Computed values

Calculations on cubic K3Bi (space group Fm-3m) (on the lattice of Rb3Bi) with HSE06+D3(BJ) yield a calculated VBM–CBM gap of 0.27 eV.
With r2SCAN, we obtain for PdNiSi2 (space group P21/m) a calculated VBM–CBM gap of 0.00 eV.
Calculations on Ti3V3Al2C4 (space group P3m1) with r2SCAN yield a density of 4.694 g/cm³, a ⟨d_NN⟩ of 2.178 Å, a cell length a of 2.998 Å, a unit-cell edge length c of 18.11 Å and a mean radius of the first coordination shell around the vanadium site of 2.060 Å.
Calculations on θ-Al2O3 (space group C2/m) (+1% equibiaxial strain in (001)) with PBEsol (remark: without LO-TO splitting) yield a maximum zone-center phonon frequency (no LO-TO splitting) of 815 cm⁻¹. In the lab, unstrained Al2O3 (corundum, R-3c) shows a highest zone-centre phonon of 751 cm⁻¹ (ceramic, Raman backscattering).
Calculations on Ru2FeTa (space group Fm-3m) with revPBE yield a net spin moment of 1.13 μB per atom.
With LDA, we obtain for FeCoPtNi (space group Pmmm) (uniaxial strain ∥ [010]: -2%) (remark: doubtful) an average electron speed at the Fermi level of 3.291 10⁵ m/s.
Calculations on Ca2TiSiO6 (space group P4/mmm) (uniaxial strain ∥ [001]: -1.5%) with PBE yield a mean atomic volume of 10.5 Å³ per atom. When unstrained Ca2TiSiO6 (Fm-3m) is measured, the volume is 10.17 Å³/atom (diffraction).
With PBEsol, we obtain for Sr3InNbO7 (space group I4mm) a ΔE_f of -2.66 eV atom⁻¹.
Calculations on SnZnO2 (space group P4mm) (P = 1.5 GPa) with PBE+D3(BJ) yield an average DOS within approximately ±0.4 eV of the Fermi level of 0.143 states/eV per atom.
With HSE06@PBE, we obtain for Hg2Zn6S7Se (space group P3m1) a calculated VBM–CBM gap of 1.69 eV.
Calculations on LiTi2O4 spinel with PBE yield an average DOS within approximately ±0.4 eV of the Fermi level of 0.338 states/eV per atom.
With rev-vdW-DF2, we obtain for Ta5Pt3Si8 (space group Pm) a ΔE_f of -0.33 eV atom⁻¹.
With PBEsol, we obtain for Y6ScInN8 (space group R-3m) (-3% equibiaxial strain in (10-10)) an ε_zz (z normal to the (10-10) plane) of 1.783 %.
Calculations on Co10B4CTe (space group I422) (-3% biaxial strain in the (001) plane) with MACE-MPA-0 (machine-learned potential) yield an energy relative to the unstrained structure of 19.41 meV per atom and an average of the two in-plane principal stresses (tension taken as positive) of -11.36 GPa.
Calculations on CdMn3Se4 (space group P3m1) (ε_biax = +2.4% in the (0001) plane, all other strains zero) with PBE0 yield a net spin moment of 1.88 μB per atom.
Calculations on RhCoPt2 (space group C2/m) (+2% uniaxial strain along [001], other dimensions held) with PBE yield a net spin moment of 0.82 μB per atom.